First-principles data

ScGaAl2N4 in Pm, -1.5% biaxial strain in the (100) plane
functional: r2SCAN
average volume per atom: 11.4 Å3/atom

Ca3SeC3 in P-6m2
functional: HSE06
remark: without LO-TO splitting
highest optical phonon frequency at Γ: 1764 cm^-1

chalcopyrite lithium indium disulfide in I-42d
functional: LDA
remark: doubtful: it includes the strain energy of another functional's geometry
formation energy per atom: -1.02 eV atom⁻¹

strontium silver silicide SrAgSi in P63/mmc
functional: PET-OMat-S (machine-learned potential)
c44: 23.32 GPa
Poisson's ratio ν_H in the Hill approximation: 0.304
polycrystalline P-wave velocity: 3.943 km s⁻¹
transverse sound velocity v_t of the polycrystalline aggregate: 2.093 km s⁻¹
Θ_D (elastic): 236.4 K

ordered Rb0.5K0.5AuSe0.75S0.25 in Imm2
functional: r2SCAN
formation energy per atom: -0.86 eV atom⁻¹

Nb3VC2Si2 in Pm
functional: HSEsol+SOC
D(E) averaged from about 0.2 eV below to about 0.2 eV above E_F: 0.369 states/eV per atom

intermetallic Ca3Ag2Ga in P4/mmm
functional: r2SCAN
D(E) averaged from about 0.2 eV below to about 0.2 eV above E_F: 0.570 states/eV per atom

KZnP in P4/nmm
functional: PET-OMat-S (machine-learned potential)
formation energy per atom: -0.42 eV atom⁻¹

CdGaAsTe in R3m
functional: MACE-MPA-0 (machine-learned potential)
B_0: 43 GPa

ordered Tl2Sb0.5P0.5Bi in I-4, constrained to the In4SbPBi2 lattice
functional: r2SCAN
avg. NN distance r_NN: 2.704 Å
average nearest-neighbor distance at the 4-coordinate Tl site: 2.813 Å

Mg3Zn2HgS6 in P3m1
functional: r2SCAN
lowest zone-centre optic mode frequency (negative when imaginary): 26.09 cm^-1

GaAl2As2P in Cm
functional: PBEsol
reciprocal of the direction-averaged inverse hole effective mass: 0.224 m₀
Voigt–Reuss–Hill shear modulus: 42.93 GPa
Young's modulus (Voigt–Reuss–Hill average): 108.4 GPa
Poisson's ratio ν_H in the Hill approximation: 0.263
empirically predicted hardness H_V: 6.482 GPa

rutile SnO2 in P42/mnm, +2.4% uniaxial strain along [100]
functional: PET-OMat-S+D3(BJ) (machine-learned potential)
average lattice thermal conductivity at 300 K: 34.63 W/mK
lattice thermal conductivity perpendicular to the c axis at 300 K: 28.86 W/mK
c-axis component of the lattice thermal conductivity tensor at 300 K: 46.17 W/mK
isotopically pure lattice thermal conductivity κ_pure at 300 K, averaged over x, y and z: 36.42 W/mK
measured: unstrained SnO2 (P42/mnm): thermal conductivity = 30.3 W/(m K) (ceramic, 311 K, 98% SnO2, bulk density 6.62 g/cm3); unstrained SnO2 (rutile, P42/mnm): thermal conductivity = 55 W/(m K) (in the basal plane); unstrained SnO2 (tetragonal, P42/mnm): thermal conductivity = 51.4 W/(m K) (single crystal, along c, 298 K, laser flash)

calcium tantalum nitride Ca3TaN3 in Cmcm
functional: r2SCAN
remark: without LO-TO splitting
highest optical phonon frequency at Γ: 803 cm^-1

intermetallic MgRhAgGa in F-43m
functional: r²SCAN+SOC
formation energy per atom: -0.35 eV atom⁻¹

PdCd in Pnma
functional: PBEsol
remark: without LO-TO splitting
highest optical phonon frequency at Γ: 189 cm^-1

BaPbHfZrO6 in Cm
functional: r2SCAN
mean clamped-ion dielectric constant: 4.915
static refractive index n(0) averaged over directions: 2.217

B2PN in I-42d
functional: PET-OMAD-S (machine-learned potential)
average volume per atom: 8.5 Å3/atom

SiBiSe3 in R-3
functional: rVV10
lowest zone-centre optic mode frequency (negative when imaginary): 28.63 cm^-1

ordered Zn0.5Cd0.5S0.5Se0.5 in Cm
functional: PBEsol
Γ-point frequency of the computational cell's topmost phonon branch: 299.3 cm^-1
formation energy referenced to the Cm phases of Cd2SSe and Zn2SSe: 9.760 meV per atom

CsLi2SeCl in I4mm
functional: PBEsol
formation energy per atom: -1.52 eV atom⁻¹

rhombohedral lanthanum iron oxide in R-3c, 7.5 GPa
functional: mBEEF
D(E) averaged from about 0.2 eV below to about 0.2 eV above E_F: 0.282 states/eV per atom
spin polarization ratio near the Fermi energy: -26.77 %
maximum spin magnetic moment on a single atom: 3.943 μB
measured: LaFeO3 (orthorhombic perovskite, Pnma) at ambient pressure: ordered moment = 3.9 μB (for Fe)

CdAlGaSe3Te in P1, (100)-plane biaxial strain: +3%, cell clamped out of plane
functional: PBEsol
remark: without LO-TO splitting
highest optical phonon frequency at Γ: 339 cm^-1

Nb3RuCN2 in Immm
functional: MACE-MPA-0 (machine-learned potential)
lowest zone-centre optic mode frequency (negative when imaginary): 36.61 cm^-1